Calculated properties

At the r²SCAN level, Al₂InAs₃ (space group Cc) shows a directional harmonic mean hole mass ⟨1/m_h*⟩⁻¹ of 0.219 m0 and a median photon energy hν for optical transitions of 4.522 eV.

At the r²SCAN level, CoFeCrYC (space group Pmmm) ((001) plane strained biaxially by -4.5%) shows a DOS near E_F (about ±0.2 eV) of 0.741 states/eV per atom, an electron spin polarization in an energy window around E_F of -59.10 % and a maximum spin magnetic moment on a single atom of 2.223 Bohr magnetons.

At the MACE-MPA-0 (machine-learned potential) level, Pt₂RhNi₃ (space group P3m1) shows a K_0 of 223 GPa.

At the r²SCAN level, NiRu₅W₂ (space group Amm2) ((001) in-plane biaxial strain of +2%, no out-of-plane cell relaxation) (remark: doubtful: the average over energy may be far from the value at the Fermi level itself, and can even change the other way) shows a DOS near E_F (about ±0.2 eV) of 0.682 states/eV per atom.

At the GGA-PBEsol level, Ga₂CuTe₄ (space group I4̄2m) (initial structure Fmm2) shows a K_0 of 37 GPa.

At the r²SCAN level, BiIn₂IrO₈ (space group Cmmm) ((001) plane strained biaxially by +1.6%) shows a maximum spin magnetic moment on a single atom of 1.136 Bohr magnetons and an average in-plane normal stress (+ tensile, − compressive) of 4.160 GPa.

According to HSE06+D3, HgCl₂ (space group Pnma) ((100) plane strained biaxially by +3%) (remark: doubtful: two programs disagree under rev-vdW-DF2) has a b of 6.361 Å. Measurements on HgCl2 (Pnma) find a = 12.735, b = 5.963, c = 4.325 Å (diffraction, on the paper's own axes).

At the vdW-DF-C09 level, Nb₃ZrSe₈ (space group R3̄m) ((0001) in-plane biaxial strain of +2.4%, no out-of-plane cell relaxation) shows a DOS near E_F (about ±0.4 eV) of 0.599 states/eV per atom.

According to rVV10, C₅H₈F₄N₂O (space group C2/c) ((001) plane strained biaxially by -0.75%) (remark: doubtful) has a directional harmonic mean hole mass ⟨1/m_h*⟩⁻¹ of 8.606 m0.

According to r²SCAN, Al₄NiCuMo₁₀ (space group I4̄2m) has an average volume per atom of 15 Å³ per atom.

At the GGA-PBEsol level, CoNi4 (space group Immm) shows an average volume per atom of 10 Å³ per atom.

According to GGA-PBEsol, SnHfO₄ (space group P4/nmm) has an average volume per atom of 11 Å³ per atom.